First-principles data

compound & space group & system & theory & remark & result & expt. \\
\hline
VSnO4 & Cmmm & +3.6% shear strain between [100] and [001] & PBE+U & - & magnetization M 0.17 μ_B/atom & - \\
trigonal BaAlGeH & P3m1, trigonal & [0001] axis strained by -2.25%, remaining dimensions unchanged & GW (G0W0 from PBE) & - & theoretical bandgap 0.96 eV & - \\
trigonal InAlBN₃ & P3m1, trigonal & - & DFT (PBE) & - & mass density 4.997 g/cc; average distance from each atom to its closest neighbor 1.775 Å; length of lattice vector a 3.109 Å; lattice constant c 15.46 Å; mean distance between the indium site and the 4 closest atoms 2.095 Å & - \\
rhombohedral ordered GaP₀.₆As₀.₄ & R3m, rhombohedral & - & DFT (PBEsol) & - & average volume per atom 21.1 Å³/atom & - \\
β1-NiZn & P4/mmm & - & DFT (PBE) & - & electronic density of states near the Fermi level (within about 0.2 eV) 0.296 states/eV per atom; average band velocity magnitude at E_F 7.784 10⁵ m/s & - \\
In5P4As & I-4m2 & - & GFN1-xTB (tight binding) & - & average volume per atom 26.9 Å³/atom & - \\
orthorhombic Hg₂ZnTe₃ & Imm2, orthorhombic & - & CHGNet 0.3.0 (machine-learned potential) & - & average volume per atom 34.2 Å³/atom & - \\
hexagonal SmVC₂ & P6₃/mmc, hexagonal & - & DFT (PBE) & 4f levels left out & theoretical E_CBM − E_VBM over the mesh k-points only (may exceed the true E_g, taken as 0 if below 0.1 eV) 0.00 eV & - \\
lonsdaleite Si & - & - & r2SCAN meta-GGA & - & average volume per atom 20.1 Å³/atom & Si (Fd-3m): volume 20.02 Å³/atom (300 K, diffraction) \\
monoclinic HfTa₂V₄N₇ & C2/m, monoclinic & - & r2SCAN meta-GGA & - & average volume per atom 9.9 Å³/atom & - \\
Ta3WO8 & Cmmm & - & r2SCAN meta-GGA & - & mass density 10.19 g/cc; average distance from each atom to its closest neighbor 1.997 Å; length of lattice vector a 7.021 Å; unit cell dimension b 7.040 Å; lattice constant c 5.638 Å; mean distance between the tantalum site and the 6 closest atoms 2.052 Å & - \\
MgZnSc4O8 & F-43m & +1.2% uniaxial strain along [001] & DFT (PBEsol) & - & electron effective mass m* 0.55 m_e & - \\
tetragonal CsNaPdI₂Br₄ & I-4m2, tetragonal & at 6 GPa & r2SCAN meta-GGA & - & volume change -19.12 % & - \\
tetragonal Y₂CuO₄ & I4/mmm, tetragonal & - & PET-OMat-S (machine-learned potential) & - & average volume per atom 12.6 Å³/atom & - \\
Zr3N4 & Fd-3m & - & DFT-LDA & doubtful: it includes the strain energy of another functional's geometry & formation energy from the elements -1.94 eV atom⁻¹ & - \\
hexagonal LiHgC₁₂ & P6/mmm, hexagonal & lattice parameters set to LiZnC₁₂ values & DFT (PBEsol) & - & average distance from each atom to its closest neighbor 1.648 Å & - \\